Computed values

DFT-HSE06 gives C₃Si (space group P4̄m2, No. 115) (under +1% of biaxial strain in the (001) plane) a calculated widest gap near the Fermi level of 2.428 eV and a calculated gap between filled and empty levels of 2.428 eV.
SCAN predicts that Si₂GeC (space group P4̄m2, No. 115) has a density of states within about 0.4 eV of the Fermi level of 0.129 states/eV per atom.
DFT-PBEsol predicts that Mg₄RbKAs₂S₂ (space group C222, No. 21) (remark: doubtful: it includes the strain energy of another functional's geometry) has an energy of mixing from RbMg2AsS and KMg2AsS in the I-4m2 structure of 1.552 meV/atom.
DFT (LDA) gives a sheet of VTaTe4 (space group P2/m) (2 layers) (remark: doubtful) a work function of 4.78 eV.
In the lab, In2Ge2O7 (C2/m) shows a = 6.647, b = 8.773, c = 4.918 Å (300 K, X-ray diffraction, on the paper's own axes). DFT (LDA) predicts that monoclinic In₂Ge₂O₇ has a density of 5.795 g/cm³, a mean distance to the nearest neighbour of 1.811 Å, a lattice constant a of 6.589 Å, a lattice constant b of 8.783 Å, a lattice constant c of 4.926 Å and a β of the conventional cell of 101.8 °.
DFT-PBEsol predicts that the (101̄0) surface plane of wurtzite SnC (6.1 Å film, hydrogen-capped) has a distance between the film's outermost nuclei other than H of 4.086 Å and a shortest distance between two atoms other than H of 2.157 Å.
TPSS predicts that Y₄P₂Se₃ (space group P6̄m2, No. 187) has a formation energy of -1.47 eV per atom.
r²SCAN+D4 predicts that a 2D sheet of ordered InSe₀.₅S₀.₅ (space group P3̄m1, No. 164) (3 layers) (remark: doubtful) has an electron affinity of 4.66 eV.
MEAM (force field) predicts that Cu₄Pt (space group R3̄m, No. 166) has an elastic constant C44 of 43.00 GPa.
In experiments on Hf0.5Ti0.5O2 (Pbcn), the density is 7.21 g/cm³. DFT-PBEsol predicts that ordered Hf₀.₅Ti₀.₅O₂ (space group I4₁md, No. 109) has a lattice constant a of 6.658 Å, a lattice constant c of 6.144 Å, a density of 7.082 g/cm³, a mean distance to the nearest neighbour of 1.965 Å and a mean distance from Hf to its 6 nearest neighbours of 2.063 Å.
DFT-PBEsol predicts that germanium incorporated on the phosphorus sublattice (GeP) in hexagonal Na₃P (1 in 6) has a net spin moment of the cell of 1 μB and a largest spin moment on one atom of 0.116 μB.
DFT-r2SCAN predicts that the (001) surface plane of TiBa₂O₄ (space group I4/mmm, No. 139) (20.2 Å film) has an electron affinity of 1.15 eV.
PBE+D3(BJ) predicts that a neutral molybdenum vacancy (VMo) (next to 3 S and 3 Te) in Mo₃TiS₄Te₄ (space group P3m1, No. 156) (36-atom cell) has a density of states within about 0.4 eV of the Fermi level of 0.551 states/eV per atom.
DFT-PBEsol gives the (110) surface plane of B2 FeCo (9.9 Å film) a work function of 5.01 eV.
PBE+D3(BJ) gives bismuth incorporated on the tellurium sublattice (BiTe) (site 4 of 8) in ordered W₀.₅Mo₀.₅Te₂ (space group Pm, No. 6) (1 in 16) (remark: doubtful: the k-mesh, or the interpolation on it, may be too coarse) a density of states within about 0.4 eV of the Fermi level of 0.353 states/eV per atom.
DFT-PBE predicts that the (111) surface plane of Ir₃Fe (space group Pm3̄m, No. 221) (4.3 Å film) (remark: doubtful: it includes the strain energy of another functional's geometry) has a surface energy of 2.31 J/m².
DFT-PBEsol gives the (110) surface plane of NbN (space group I4₁md, No. 109) (6.2 Å film) an ionization potential of 3.01 eV.
DFT-PBE predicts that Sn₂ZrGeO₈ (space group I4̄, No. 82) (remark: doubtful: the cell and its end members may not have kept one structure) has an energy of mixing from Zr3GeO8 and Sn3GeO8 in the I-42m structure of 6.364 meV/atom.
As measured, ZnSe (F-43m) has an ionisation energy of 6.76 eV. DFT (LDA) gives the (101̄0) surface plane of wurtzite ZnSe (14.0 Å film) an ionization potential of 5.88 eV.
DFT-PBEsol gives the (110) surface plane of Pb₃SSeTe (space group I4mm, No. 107) (9.3 Å film) a surface energy of 0.24 J/m².
HSE06@PBE gives MgGaAlO4 (space group Imma) a calculated widest gap near the Fermi level of 5.699 eV and a calculated gap between filled and empty levels of 5.699 eV.
DFT-PBEsol predicts that the (001) surface plane of α-WSi₂ (3.9 Å film) has a mean distance to the nearest neighbour of 2.514 Å, a distance between the film's outermost nuclei of 2.480 Å and a shortest distance between two atoms of 2.480 Å.
DFT-PBEsol predicts that VSiC₂ (space group P3m1, No. 156) has a lattice constant a of 3.105 Å and a lattice constant c of 10.33 Å.
LAK gives a 2D sheet of SnSSe (space group P3m1, No. 156) (2 layers) a hole mass (harmonic mean over directions) of 0.471 m_e.